Calculated properties

Sc2SbSe in R-3m, Mo-for-Sc substitution, 1 in 14 by r2SCAN -> lattice constant a 3.988 Å, lattice constant c 19.63 Å, mean distance from the doped site to its 6 nearest neighbours 2.791 Å, change in volume per atom -1.385 %
Mg2Cr2O7, (110) film, about 15 Å thick (on the ordered crystal's own axes), with S for the outermost O by PBEsol -> mean distance to the nearest neighbour 1.798 Å, height between the outermost atoms 15.39 Å, distance from a replaced site to the nearest atom of the rest of the film 2.078 Å
CuFeSb in R3m by HSE06 -> calculated band gap 0.00 eV
Sr3CoIrO6 in R-3c by PBEsol (remark: doubtful: the run may have ended in a false, metastable or unconverged electronic or spin state) -> density of states within about 0.4 eV of the Fermi level 0.479 states/eV per atom, spin polarisation near the Fermi level -53.36 %, largest spin moment on one atom 2.623 μB; vs lab value: ordered moment = 3.6 μB (for Co, 4 K, neutron powder diffraction)
BaZn2Al in R-3m, (11-20) face, 6.6 Å film by r2SCAN+SOC -> calculated band gap 0.00 eV
Ti2MnPt2CuAl2 in P-4m2 by rev-vdW-DF2 -> density of states within about 0.4 eV of the Fermi level 0.520 states/eV per atom
Hf3ZrCN2 in R3m, P-for-N substitution (next to 6 Hf), 1 in 8 by MS-PBEl (remark: doubtful: it includes the strain energy of another functional's geometry) -> substitution energy 2.24 eV
Cu2Ge3O8 in C2/m by HSE06 (remark: not the ground state) -> largest spin moment on one atom 0.784 μB
FeCoNi3 in R3m by PBEsol -> magnetic moment 1.21 μB per atom
InBi in P4/nmm, (101) surface, 3.5 Å film by PBEsol -> surface energy 0.44 J/m²
Hg2Zn3S4Se in I-4m2, neutral Zn self-interstitial, 30-atom cell, from the pure elements by PBEsol -> formation energy 1.79 eV
A15 Mo3Al, Ru-for-Mo substitution, 1 in 24 by PET-OMAD-S (machine-learned potential) -> substitution energy 0.14 eV